First-principles data

KNbO3 [Pm-3m]
functional: RPBE
volume: 13.4 Å³ per atom
measured: KNbO3 (P4mm): volume = 12.98 Å³/atom (diffraction)